NiCu (P-6m2) | MEAM (force field) | volume 11.4 Å³ per atom
Al | PBEsol | volume 16.2 Å³ per atom [experiment: volume 16.60 Å³/atom (diffraction)]
NbNaS₃ (R3m) | PBE | volume 23.6 Å³ per atom
AgCsCl₂ (P4/mmm) | MACE-MPA-0 (machine-learned potential) | volume 33.6 Å³ per atom [experiment: AgCsCl2 (Cmcm): volume 29.84 Å³/atom (diffraction)]
BiSb₃Se₂Te₄ (Cm) | PBE+D3(BJ) | volume 30.4 Å³ per atom
Sb₂Te₃ (R-3m) | LDA | volume 30.9 Å³ per atom [experiment: volume 31.97 Å³/atom (302 K, diffraction)]
4H-SiC | r2SCAN | volume 10.3 Å³ per atom [experiment: SiC (R3m): volume 10.35 Å³/atom (diffraction)]
ordered In₀.₄Al₀.₆P (Imm2) | MACE-MPA-0 (machine-learned potential) | volume 22.9 Å³ per atom
WNb₃Si₈ (Immm) | PBE | volume 14.5 Å³ per atom
WSeS (C2/m) | r2SCAN+D3(BJ) | volume 19.3 Å³ per atom
PbTiO3 (I4/mcm) | MACE-MPA-0+D3(BJ) (machine-learned potential) | volume 12.3 Å³ per atom [experiment: PbTiO3 (P4mm): volume 12.63 Å³/atom (diffraction)]
tetragonal ZrO₂ | revPBE | volume 11.8 Å³ per atom [experiment: volume 11.13 Å³/atom (diffraction)]
Hf₃Sn₂GeSi₂O₁₆ (Pmm2) | MACE-MPA-0 (machine-learned potential) | volume 11.1 Å³ per atom
AlNbO4 (Cmc21) | SevenNet-l3i5 (machine-learned potential) | volume 12.5 Å³ per atom
InAlO₃ (R3c) | PBEsol | volume 10.2 Å³ per atom
GaSe (P63/mmc) | PBE | volume 21.5 Å³ per atom [experiment: GaSe (P-6m2): volume 24.14 Å³/atom (diffraction)]